According to HSE06, NiTiAl2 (space group No. 156) has an elastic stiffness constant C13 of 67.88 GPa, an elastic stiffness constant C33 of 243.3 GPa, an elastic stiffness constant C44 of 21.73 GPa, a Hill-averaged Poisson ratio of 0.393, an isotropic aggregate VP of 5.792 km s⁻¹ and a transverse wave speed cT in a polycrystalline solid of 2.432 km s⁻¹. At the SCAN level, Ti2Ru (space group I4/mmm) shows a mean atomic volume of 15.0 Å3/atom. At the rev-vdW-DF2 level, BeSnSb2 (space group No. 122) shows a formation energy of 0.03 eV atom⁻¹. At the r²SCAN level, SrCd4Se2S3 (space group No. 71) (remark: doubtful) shows an average high-frequency dielectric constant of 7.716 and a direction-averaged n(0) of 2.778. According to SevenNet-l3i5 (machine-learned potential), MgLiCuSnS4 (space group I-4) (+1% biaxial strain in the (001) plane) (remark: without LO-TO splitting) has a highest Γ-point phonon frequency of 353 cm^-1. At the MACE-MPA-0 (machine-learned potential) level, BaBe2Sb2 (space group I4/mmm) (remark: doubtful: the cell is unstable against strain in DFT) shows a bulk elastic modulus of 56 GPa. According to HSE06+D3(BJ), WV2S5Te (space group No. 8) has a computed band-gap energy of 0.00 eV. In the lab, unstrained SiC (R3m) shows a volume of 10.36 Å³/atom (diffraction). According to vdW-DF3-opt1, silicon carbide (space group No. 136) (-1% uniaxial strain along [100]) has a mean atomic volume of 10.8 Å3/atom. According to MACE-MPA-0 (machine-learned potential), NbAuAl (space group No. 107) has a bulk elastic modulus of 172 GPa. According to r²SCAN, WReTe4 (space group No. 160) has a density of electronic states g(E) within roughly 0.2 eV on either side of the Fermi level of 0.456 states/eV per atom. At the r²SCAN level, In2GaP3 (space group No. 36) (remark: without LO-TO splitting) shows a highest Γ-point phonon frequency of 363 cm^-1. At the HSE06 level, BaPt3Ag2 (space group P6/mmm) (on the lattice of BaPt3Cu2) (remark: without LO-TO splitting) shows a highest Γ-point phonon frequency of 291 cm^-1. According to PBEsol+DMFT, ScSbNi2O6 (space group No. 146) (remark: not the ground state) has a largest paramagnetic-state d-shell local moment at long times of 1.887 μB and a maximum short-time (τ = 0) d-shell moment of 1.921 μB. At the HISS level, AuCu2Zn (space group No. 123) shows a density of electronic states g(E) within roughly 0.2 eV on either side of the Fermi level of 0.258 states/eV per atom and a mean Fermi velocity ⟨vF⟩ of 11.40 10⁵ m/s. According to PBEsol, CaYC4 (space group No. 65) (+3% uniaxial strain along [001], other dimensions held) has a density of electronic states g(E) within roughly 0.2 eV on either side of the Fermi level of 0.154 states/eV per atom, a strain energy of 6.342 meV per atom and a uniaxial stress (tension positive) of 4.489 GPa. At the SevenNet-l3i5 (machine-learned potential) level, K2CdGeO4 (space group I-4) shows a minimum optical phonon frequency ω_min at the Γ point (imaginary modes negative) of 70.10 cm^-1. At the PET-OMat-S (machine-learned potential) level, Ca2IrPt3 (space group R-3m) shows a minimum optical phonon frequency ω_min at the Γ point (imaginary modes negative) of 77.96 cm^-1. When unstrained HfO2 (P21/c) is measured, the volume is 11.53 Å³/atom (diffraction). At the PBEsol level, monoclinic hafnium oxide (-3.6% uniaxial strain along [100]) shows a mean atomic volume of 11.1 Å3/atom. According to HISS, Y2ZnPt3 (space group R-3m) has a mean atomic volume of 18.3 Å3/atom. At the HSE06 level, CaRhNiSi2 (space group I-4m2) shows a formation energy of -0.83 eV atom⁻¹. At the PET-MAD-S 1.6 (machine-learned potential) level, AgZrSe2 (space group No. 164) shows a GH of 21.69 GPa, a Young's modulus (Voigt–Reuss–Hill average) of 59.33 GPa, an elastic stiffness constant C11 of 110.6 GPa, an elastic stiffness constant C12 of 56.25 GPa, an elastic stiffness constant C13 of 62.71 GPa and an elastic stiffness constant C33 of 91.28 GPa. According to r2SCAN+rVV10, CdHg4S3Te2 (space group No. 160) has a formation energy of -0.24 eV atom⁻¹. At the PBEsol level, tetragonal barium peroxide (+3.6% shear strain between [001] and [110]) shows a computed band-gap energy of 2.07 eV. At the PBEsol level, InGa3PAs3 (space group No. 25) shows a formation energy of -0.29 eV atom⁻¹. At the SevenNet-l3i5 (machine-learned potential) level, CaMgScWO6 (space group Cm) shows a transverse wave speed cT in a polycrystalline solid of 3.506 km s⁻¹ and a Debye temperature (elastic) of 508.9 K. According to HSE06, CaY2SnO6 (space group R3) has a minimum optical phonon frequency ω_min at the Γ point (imaginary modes negative) of 151.0 cm^-1. At the PBEsol level, InGaS2 (space group No. 15) shows a bulk elastic modulus of 23 GPa. At the r²SCAN level, Cd2Hg2S3Se (space group No. 25) (remark: without LO-TO splitting) shows a highest Γ-point phonon frequency of 274 cm^-1. According to r²SCAN, TlYTe2 (space group No. 160) has a formation energy of -1.25 eV atom⁻¹. According to PBEsol, In4Al2AsP5 (space group No. 156) has an elastic stiffness constant C13 of 39.64 GPa, an elastic stiffness constant C33 of 134.3 GPa, an elastic stiffness constant C44 of 29.86 GPa, a Hill-averaged Poisson ratio of 0.289, an empirically estimated Vickers hardness of 5.210 GPa and an isotropic aggregate VP of 5.221 km s⁻¹. According to optB88-vdW, AlAsSiSe (space group No. 156) (+1% uniaxial strain along [11-20]) (remark: without LO-TO splitting) has a highest Γ-point phonon frequency of 488 cm^-1. At the revPBE0 level, Cs2Ga2Bi2O (space group No. 12) shows a mean atomic volume of 34.0 Å3/atom.